Experiment gives NaHoF4 (alloy, P-6) a formation enthalpy of -2308 kJ/mol (298 K, oxide melt solution calorimetry). NaHoF4 (space group C2, No. 5) was studied in r2SCAN, where its formation enthalpy equals -4.01 eV atom⁻¹. Tb4Ga2O9 (space group P21/c, No. 14) was studied in r2SCAN, where its formation enthalpy equals -3.29 eV atom⁻¹. Within r²SCAN+rVV10, La2SiAs (space group Cmcm, No. 63) is found to have a formation enthalpy of -1.29 eV atom⁻¹. Within r2SCAN, Cs3Ag (space group Cmcm, No. 63) (ISPIN = 1) is found to have a formation enthalpy of 0.04 eV atom⁻¹. Within HSE06, MnGeO4 (space group Cmmm, No. 65) is found to have a formation enthalpy of -1.66 eV atom⁻¹. Within SCAN, TiTaO2 (space group R-3m, No. 166) is found to have a formation enthalpy of -2.47 eV atom⁻¹. Within r²SCANh, Cs3(P2O2F10)(PF6) (space group P-1, No. 2) is found to have a formation enthalpy of -2.85 eV atom⁻¹. Within r2SCAN, MgPtO3 (space group C2/m, No. 12) is found to have a formation enthalpy of -1.52 eV atom⁻¹. Within r2SCAN, Sr4Al6WO16 (space group I-4) is found to have a formation enthalpy of -3.22 eV atom⁻¹. Mg3B4O (space group R-3m) was studied in r2SCAN, where its formation enthalpy equals -0.84 eV atom⁻¹. GeP2 (space group Pa-3, No. 205) was studied in r2SCAN, where its formation enthalpy equals 0.08 eV atom⁻¹. Within r2SCAN, Ti3MoC3 (space group Cmcm, No. 63) is found to have a formation enthalpy of -0.76 eV atom⁻¹. Mg4HgCd3Zn4As8 (space group C2/c, No. 15) was studied in r2SCAN, where its formation enthalpy equals -0.36 eV atom⁻¹. Within r2SCAN, BiAlSiS4 (space group Ccce, No. 68) is found to have a formation enthalpy of -0.71 eV atom⁻¹. Experimentally, PdF2 (Pa-3) has a formation enthalpy of -495 kJ/mol (cubic (fluorite-type)). Within r2SCAN, pyrite-type PdF2 is found to have a formation enthalpy of -1.41 eV atom⁻¹. Within r²SCANh, WSiO5 (space group C2/c, No. 15) is found to have a formation enthalpy of -2.54 eV atom⁻¹.